Computed values

AlSe in Pnnm, No. 58 by HSE06 hybrid DFT => calculated smallest direct gap 2.333 eV
CdZnSnO4 in Imma by evGW0@PBEsol => calculated smallest direct gap 1.847 eV
LaScO3 in P-6m2, No. 187 by HSE06 hybrid DFT => calculated smallest direct gap 3.328 eV [experimental value: LaScO3 (Pnma): band gap 6.0 eV (onset of optical conductivity)]
ZnS in P3m1 by r²SCAN+D3(BJ) => calculated smallest direct gap 2.738 eV [experimental value: ZnS (zinc-blende, F-43m): band gap 3.67 eV (298 K, direct, optical absorption)]
MgSnPAs in R3m, on the lattice of CdSnPAs by HSE06 hybrid DFT => calculated smallest direct gap 0.319 eV
Ga5Al2P3Sb4 in R3m, No. 160 by HSE06 hybrid DFT => calculated smallest direct gap 0.151 eV
CdSnO3 in R3c, No. 161 by HSE06 hybrid DFT => calculated smallest direct gap 2.469 eV, direction-averaged hole mass m_h (harmonic mean) 2.198 m₀ [experimental value: CdSnO3 (Pnma): band gap 3.0 eV (powder)]
Mg6ZnO7 in I4/mmm, +2.4% biaxial strain in the (110) plane, other dimensions held by r2SCAN meta-GGA => calculated smallest direct gap 4.119 eV